CuPt-ordered InAlP2 (space group R3m) by HSE06@PBE → calculated largest spacing between adjacent energy levels near the Fermi level 2.054 eV, calculated E_gap (HOMO-LUMO) 2.054 eV; vs observed: Al0.5In0.5P (alloy, F-43m): smallest direct gap 2.69 eV (film, 5 K)
MgSb2O6 (space group P42/mnm), (100) surface, 4.7 Å film by r2SCAN → calculated energy band gap 2.28 eV; vs observed: bulk MgSb2O6 (P42/mnm): optical gap 4.05 eV (the middle of three measurements from 3.86 to 4.3 eV, at an unstated temperature)
HfSSe (space group P2₁/m) by PBE+D3(BJ) → calculated energy band gap 0.55 eV
HfN (space group P63mc), (11-20) surface, 5.2 Å film by PET-OMat-S (machine-learned potential) → specific surface energy 1.24 J m⁻²